DFT results

ordered Cd0.25Mg0.75O (Pm, monoclinic)
functional: TPSS
calculated widest DOS gap near the Fermi level E_F: 1.817 eV
calculated ε(lowest unoccupied) − ε(highest occupied): 1.817 eV

Sn2Pb3Si3 (P3m1, trigonal)
functional: PET-OMat-S (machine-learned potential)
average volume per atom: 32 A^3/atom

Y2O3(0001) slab (R-3c, rhombohedral), 10.1 Å film
functional: DFT (PBEsol)
calculated E_gap: 2.4 eV
measured: bulk Y2O3 (Ia-3): band gap = 5.8 eV

TiSnS4 (Imma), (110) surface, 7.6 Å film
functional: DFT (PBE)
mean nearest-neighbour (NN) spacing: 2.401 angstrom
slab thickness d between the centres of the outermost atoms: 5.778 angstrom
smallest interatomic separation: 2.312 angstrom

CoSi2 (R-3m, rhombohedral), palladium substitutional on cobalt (Pd_{Co}), under -1% of biaxial strain in the (111) plane, 1 in 8
functional: DFT-LDA
remark: doubtful: it includes the strain energy of another functional's geometry
ΔE_sub: 0.9 eV

CuAu-ordered In0.5Ga0.5Sb (P-4m2, tetragonal)
functional: PBE+D3(BJ)
K_0: 45 GPa

MgAl (R-3m), (10-10) surface, 6.1 Å film
functional: DFT (PBEsol)
specific surface energy: 0.9 J/m2

zinc-blende GaP (F-43m), (110) surface, 3.9 Å film
functional: DFT-LDA
specific surface energy: 0.8 J/m2
measured: surface energy = 1.5 J/m² (single crystal, (110) face, indentation bend fracture)

Sc4Pd3PtSb4 (P-43m, cubic)
functional: DFT (PBEsol)
volumetric mass density: 7.855 g cm⁻³
mean nearest-neighbour (NN) spacing: 2.721 angstrom
length of lattice vector a: 6.297 angstrom
mean interatomic distance between palladium and its 8 nearest neighbouring atoms: 2.726 angstrom
mean interatomic distance between platinum and its 8 nearest neighbouring atoms: 2.729 angstrom

cubic SrTiO3 (Pm-3m, cubic), bismuth substitutional on titanium (Bi_{Ti}), 1 in 8
functional: DFT (r2SCAN)
length of lattice vector a: 3.969 angstrom
mean dopant-site bond length (CN = 6): 2.108 angstrom
change in average atomic volume: 4.331 %

CaBaZr2O6 (P4/mmm)
functional: DFT (PBEsol)
calculated E_gap: 3.2 eV

1T-TiS2, neutral native titanium interstitial (Ti_{i}), under +1.5% of biaxial strain in the (0001) plane, 27-atom cell
functional: DFT-LDA
remark: doubtful
DOS near E_F (about ±0.4 eV): 0.462 states/eV per atom

LiInTe2 (P3m1)
functional: DFT (PBEsol)
lowest Γ-point phonon frequency excluding acoustic modes (imaginary reported as negative): 24.90 cm^-1

NbSe2, atomically thin sheet, under +2.4% of biaxial strain in its plane
functional: DFT (PBE)
work function φ: 5.6 eV

B1 PbSe(110) slab, 10.8 Å film
functional: DFT (PBE)
remark: doubtful: it includes the strain energy of another functional's geometry
specific surface energy: 0.4 J/m2

β-NiAl(110) slab, 8.1 Å film
functional: DFT (PBEsol)
work function φ: 4.8 eV
measured: work function = 4.8 eV (single crystal, (110) face)

Ta4Co8Al3Ag (I4/mmm, tetragonal)
functional: PET-OMat-S (machine-learned potential)
Hill-averaged shear modulus G_H: 61.52 GPa
Young's modulus E in the Hill approximation: 166.0 GPa
highest zone-center phonon frequency of the computed cell: 360.5 cm^-1
energy relative to the composition-weighted average of TaCo2Ag and TaCo2Al in their P4/mmm forms: -5.388 meV atom⁻¹

ordered PbS0.5Se0.5 (Pmmm, orthorhombic), neutral selenium vacancy (V_{Se}), under +0.75% of biaxial strain in the (100) plane ({110} on the underlying cubic axes), 32-atom cell, from the pure elements
functional: DFT (PBEsol)
energy of formation: 2.1 eV

ordered Ga0.6Al0.4P(11-20) slab (R3m, rhombohedral), 3.9 Å film
functional: DFT (PBE)
calculated E_gap: 2.1 eV

Pb3ZrTi2O9 (Pm, monoclinic), neutral lead vacancy (V_{Pb}) (8-fold site), 30-atom cell, from the pure elements
functional: PET-OMAD-S+D3(BJ) (machine-learned potential)
energy of formation: 4.2 eV

anti-rutile Ti2N, neutral oxygen at an interstitial site (O_{i}), 24-atom cell, Ti-rich
functional: MACE-MPA-0 (machine-learned potential)
energy of formation: -3.4 eV

ordered Mg0.4Zn0.6O (C2/m, monoclinic)
functional: DFT (PBE)
length of lattice vector a: 9.611 angstrom
b lattice parameter: 4.296 angstrom
c: 6.798 angstrom

PdPt5Ge3(010) slab (Amm2, orthorhombic), 17.6 Å film
functional: DFT (PBEsol)
DOS near E_F (about ±0.2 eV): 0.271 states/eV per atom

Hf2Ta3C5 (Immm), neutral Ta vacancy (site 2 of 2), 30-atom cell
functional: r2SCAN+SOC
DOS near E_F (about ±0.4 eV): 0.195 states/eV per atom

Sc4O3SeS2 (C2, monoclinic)
functional: SevenNet-l3i5 (machine-learned potential)
K_0: 98 GPa

MoSTe (Cm, monoclinic), atomically thin sheet, 2 layers
functional: DFT-LDA
directional harmonic mean hole mass ⟨1/m_h*⟩⁻¹: 2.099 mₑ

Ti2Ga, (10-10) film, about 8 Å thick, with Tl for the outermost Ga
functional: DFT (PBEsol)
mean nearest-neighbour (NN) spacing: 2.568 angstrom
geometric thickness (center to center of the outermost atoms): 7.132 angstrom
substituent–host NN distance in the slab: 2.715 angstrom

ZnSiO3 (R32, rhombohedral), gallium substitutional on silicon (Ga_{Si}), 12.5% Ga
functional: DFT (PBE)
remark: doubtful
total magnetic moment per cell: 0.218 μ_B
maximum atom-resolved spin moment: 0.019 μ_B

ordered AgInSe0.5S1.5 (C2, monoclinic)
functional: DFT (PBE)
mean interatomic distance between selenium and its 4 nearest neighbouring atoms: 2.658 angstrom
mean interatomic distance between sulfur and its 4 nearest neighbouring atoms: 2.542 angstrom

alpha-ThSiO4(110) slab, 10.1 Å film
functional: DFT (r2SCAN)
ionization energy: 7.3 eV

Mg2Sc (P6_3/mmc, hexagonal)
functional: rev-vdW-DF2
DOS near E_F (about ±0.4 eV): 1.018 states/eV per atom

Cs3CuO (P6_3/mmc, hexagonal), nitrogen substitutional on oxygen (N_{O}), 1 in 6
functional: DFT (PBEsol)
remark: doubtful
total magnetic moment per cell: 1 μ_B
maximum atom-resolved spin moment: 0.904 μ_B